Simulation summary

Y4PtTe3 [Pm-3m]
functional: r2SCAN+rVV10
average volume per atom: 27.8 Å^3/atom

La3AlO [Pm-3m]
functional: r2SCAN
average volume per atom: 25.6 Å^3/atom

LaGeSi [P-6m2]
functional: r2SCAN
average volume per atom: 23.0 Å^3/atom

W4Tc [I4/m]
functional: r2SCAN
average volume per atom: 15.6 Å^3/atom

TbHgPb [P-62m]
functional: r2SCAN
average volume per atom: 26.9 Å^3/atom

Mg3SbN [P63/mmc]
functional: r2SCAN+rVV10
average volume per atom: 17.7 Å^3/atom

rock-salt tin monosulfide [Fm-3m]
functional: optB86b-vdW
average volume per atom: 24.5 Å^3/atom
measured: volume 24.39 Å³/atom (diffraction)

cesium graphite [P6/mmm]
functional: r2SCAN
average volume per atom: 14.3 Å^3/atom

Sr2MgCd2 [Immm]
functional: PBEsol
average volume per atom: 31.1 Å^3/atom

Hf3NiH4 [P4/mmm]
functional: r2SCAN
average volume per atom: 10.5 Å^3/atom

TlC2O2 [C2/m]
functional: r2SCAN
average volume per atom: 16.3 Å^3/atom

alpha-manganese arsenide
functional: r2SCAN
average volume per atom: 17.4 Å^3/atom
measured: MnAs (Pnma): volume 16.73 Å³/atom (diffraction)